First-principles data

formula, space group, theory, remark, ΔEf [eV/atom], measured
MoSnW2S8, "P3m1, no. 156", r2SCAN+rVV10, -, -0.7, -
LaRh2Zn4, I4/mmm, PBEsol, -, -0.4, -
titanite-type CaSi2O5, -, r2SCAN, -, -3.1, CaSi2O5 (P-1): formation enthalpy = -2483 kJ/mol (by high-temperature oxide melt calorimetry)
Ti2WMoSi4, "Pmm2, no. 25", HSE06, doubtful: it includes the strain energy of another functional's geometry, -0.3, -
RhMgKH6, "F-43m, no. 216", MACE-MPA-0 (machine-learned potential), -, -0.3, -
SrPt3Ga4, P4/mmm, PET-OMAD-S (machine-learned potential), -, -0.7, -
BaBTe3, "P1, no. 1", AM05, doubtful: it includes the strain energy of another functional's geometry, -0.5, -
B3N2Sb, R32, TPSS, doubtful: it includes the strain energy of another functional's geometry, -0.3, -